Simulation summary

DFT (r2SCAN) gives CaNi2Ge (P63/mmc) a bare Drude plasma energy of 5.42 eV, a lowest bare plasma energy over all polarisations of 2.63 eV, a lowest-energy plasmon of 13.22 eV, a plasmonic figure of merit −ε′/ε″ at 633 nm of 0.25, a solar energy absorption of an opaque layer of 42 % and a luminous transmittance of a 10 nm thick film of 41 %.

DFT (r2SCAN) gives YNbRu2 (Fm-3m) a bare Drude plasma energy of 2.76 eV, a lowest-energy plasmon of 13.00 eV, a solar energy absorption of an opaque layer of 41 %, a luminous transmittance of a 10 nm thick film of 19 % and a mean imaginary part of the interband dielectric function from 800 to 2500 nm of 52.

DFT (r2SCAN) predicts that Sc3Ir5B2 (P4/mbm) has a bare Drude plasma energy of 1.85 eV, a lowest bare plasma energy over all polarisations of 1.69 eV, a lowest-energy plasmon of 15.23 eV, a solar energy absorption of an opaque layer of 46 %, a luminous transmittance of a 10 nm thick film of 22 % and a spectral width of the hyperbolic regime of 0.00 eV.

DFT (r2SCAN) predicts that D8m V5Si3 has a bare Drude plasma energy of 2.14 eV, a lowest bare plasma energy over all polarisations of 2.07 eV, a lowest-energy plasmon of 21.56 eV, a solar energy absorption of an opaque layer of 41 %, a luminous transmittance of a 10 nm thick film of 20 % and a spectral width of the hyperbolic regime of 0.00 eV. Experimentally, it has a plasma energy of 2.9 eV (Drude fit to optical constants).

DFT (r2SCAN) predicts that ordered Hf0.75Ti0.25 (Pmm2) has a bare Drude plasma energy of 3.87 eV, a lowest-energy plasmon of 16.46 eV, a solar energy absorption of an opaque layer of 41 %, a luminous transmittance of a 10 nm thick film of 17 %, a spectral width of the hyperbolic regime of 0.00 eV and a mean imaginary part of the interband dielectric function from 800 to 2500 nm of 34.

DFT (r2SCAN) gives Ba2Pd6PtGe (C2/m) a bare Drude plasma energy of 2.53 eV, a lowest bare plasma energy over all polarisations of 2.08 eV, a solar energy absorption of an opaque layer of 47 %, a luminous transmittance of a 10 nm thick film of 24 %, a spectral width of the hyperbolic regime of 0.00 eV and a mean imaginary part of the interband dielectric function from 800 to 2500 nm of 26.

DFT (r2SCAN) gives Zn9Ga2Al (P4/mmm) a bare Drude plasma energy of 10.87 eV, a lowest bare plasma energy over all polarisations of 10.44 eV, a lowest-energy plasmon of 13.05 eV, a plasmonic figure of merit −ε′/ε″ at 633 nm of 2.6, a solar energy absorption of an opaque layer of 10 % and a luminous transmittance of a 10 nm thick film of 17 %.

DFT (r2SCAN) predicts that ordered LaGe1.5Si0.5 (Pmm2) has a bare Drude plasma energy of 4.77 eV, a lowest bare plasma energy over all polarisations of 3.44 eV, a lowest-energy plasmon of 13.63 eV, a plasmonic figure of merit −ε′/ε″ at 633 nm of 0.30, a solar energy absorption of an opaque layer of 39 % and a luminous transmittance of a 10 nm thick film of 29 %.

DFT (r2SCAN) predicts that PdPt15Zn4 (P4/mmm) has a bare Drude plasma energy of 5.04 eV, a lowest bare plasma energy over all polarisations of 4.62 eV, a plasmonic figure of merit −ε′/ε″ at 633 nm of 0.64, a solar energy absorption of an opaque layer of 28 %, a luminous transmittance of a 10 nm thick film of 20 % and a spectral width of the hyperbolic regime of 0.00 eV.

DFT (r2SCAN) predicts that Hf4InGaP2 (P-6m2) has a bare Drude plasma energy of 3.07 eV, a lowest bare plasma energy over all polarisations of 2.52 eV, a lowest-energy plasmon of 18.01 eV, a solar energy absorption of an opaque layer of 46 %, a luminous transmittance of a 10 nm thick film of 22 % and a spectral width of the hyperbolic regime of 0.00 eV.

DFT (r2SCAN) gives BaAu11Si (C2/m) a bare Drude plasma energy of 4.20 eV, a lowest bare plasma energy over all polarisations of 3.88 eV, a plasmonic figure of merit −ε′/ε″ at 633 nm of 0.76, a solar energy absorption of an opaque layer of 33 %, a luminous transmittance of a 10 nm thick film of 34 % and a spectral width of the hyperbolic regime of 0.00 eV.

DFT (r2SCAN) predicts that Hf6Si2B (P-62m) has a bare Drude plasma energy of 3.18 eV, a lowest bare plasma energy over all polarisations of 2.13 eV, a lowest-energy plasmon of 18.44 eV, a solar energy absorption of an opaque layer of 46 %, a luminous transmittance of a 10 nm thick film of 18 % and a spectral width of the hyperbolic regime of 0.00 eV.

DFT (r2SCAN) gives Ti2Ta4Nb5 (P-1) a bare Drude plasma energy of 5.18 eV, a lowest bare plasma energy over all polarisations of 4.84 eV, a lowest-energy plasmon of 10.12 eV, a plasmonic figure of merit −ε′/ε″ at 633 nm of 0.40, a solar energy absorption of an opaque layer of 32 % and a luminous transmittance of a 10 nm thick film of 31 %.

DFT (r2SCAN) gives Zr3NiPt2Ga2Al (Amm2) a bare Drude plasma energy of 3.18 eV, a lowest bare plasma energy over all polarisations of 0.81 eV, a lowest-energy plasmon of 16.34 eV, a solar energy absorption of an opaque layer of 44 %, a luminous transmittance of a 10 nm thick film of 20 % and a spectral width of the hyperbolic regime of 0.42 eV.

DFT (r2SCAN) gives FeTi6N4 (Cmcm) a bare Drude plasma energy of 3.22 eV, a lowest bare plasma energy over all polarisations of 2.68 eV, a lowest-energy plasmon of 12.19 eV, a plasmonic figure of merit −ε′/ε″ at 633 nm of 0.06, a solar energy absorption of an opaque layer of 42 % and a luminous transmittance of a 10 nm thick film of 24 %.

DFT (r2SCAN) gives SrAu3Zn2 (Cmcm) a bare Drude plasma energy of 4.23 eV, a lowest bare plasma energy over all polarisations of 3.41 eV, a lowest-energy plasmon of 8.11 eV, a plasmonic figure of merit −ε′/ε″ at 633 nm of 0.58, a solar energy absorption of an opaque layer of 33 % and a luminous transmittance of a 10 nm thick film of 26 %.

DFT (r2SCAN) gives MnAu5 (P4/mmm) a bare Drude plasma energy of 7.34 eV, a plasmonic figure of merit −ε′/ε″ at 633 nm of 1.9, a solar energy absorption of an opaque layer of 25 %, a luminous transmittance of a 10 nm thick film of 48 %, a spectral width of the hyperbolic regime of 0.00 eV and a mean imaginary part of the interband dielectric function from 800 to 2500 nm of 26.

DFT (r2SCAN) gives Mg4Pd2PtAg (R-3m) a bare Drude plasma energy of 7.06 eV, a lowest bare plasma energy over all polarisations of 6.95 eV, a lowest-energy plasmon of 14.36 eV, a plasmonic figure of merit −ε′/ε″ at 633 nm of 1.7, a solar energy absorption of an opaque layer of 21 % and a luminous transmittance of a 10 nm thick film of 44 %.

r²SCAN+rVV10 predicts that HfZr2Bi3 (Cmcm) has a bare Drude plasma energy of 2.29 eV, a lowest bare plasma energy over all polarisations of 1.97 eV, a lowest-energy plasmon of 16.93 eV, a solar energy absorption of an opaque layer of 48 %, a luminous transmittance of a 10 nm thick film of 22 % and a spectral width of the hyperbolic regime of 0.00 eV.

DFT (r2SCAN) predicts that MgHfZrCu (P4mm) has a bare Drude plasma energy of 3.49 eV, a lowest bare plasma energy over all polarisations of 2.88 eV, a lowest-energy plasmon of 14.85 eV, a plasmonic figure of merit −ε′/ε″ at 633 nm of 0.17, a solar energy absorption of an opaque layer of 39 % and a luminous transmittance of a 10 nm thick film of 21 %.

DFT (r2SCAN) predicts that Pt8In2As (P4/mmm) has a bare Drude plasma energy of 3.19 eV, a lowest bare plasma energy over all polarisations of 2.94 eV, a lowest-energy plasmon of 19.81 eV, a plasmonic figure of merit −ε′/ε″ at 633 nm of 0.22, a solar energy absorption of an opaque layer of 37 % and a luminous transmittance of a 10 nm thick film of 14 %.

DFT (r2SCAN) predicts that Sc2ZnIn3 (Fmmm) has a bare Drude plasma energy of 3.83 eV, a lowest bare plasma energy over all polarisations of 3.78 eV, a lowest-energy plasmon of 12.67 eV, a solar energy absorption of an opaque layer of 44 %, a luminous transmittance of a 10 nm thick film of 23 % and a spectral width of the hyperbolic regime of 0.00 eV.

DFT (r2SCAN) gives YIrAl11 (C2/m) a bare Drude plasma energy of 5.47 eV, a lowest bare plasma energy over all polarisations of 4.52 eV, a lowest-energy plasmon of 16.36 eV, a plasmonic figure of merit −ε′/ε″ at 633 nm of 0.68, a solar energy absorption of an opaque layer of 25 % and a luminous transmittance of a 10 nm thick film of 14 %.

DFT (r2SCAN) gives ScTi3Ir4 (P4/mmm) a bare Drude plasma energy of 4.86 eV, a lowest bare plasma energy over all polarisations of 3.87 eV, a lowest-energy plasmon of 13.44 eV, a solar energy absorption of an opaque layer of 43 %, a luminous transmittance of a 10 nm thick film of 15 % and a spectral width of the hyperbolic regime of 0.00 eV.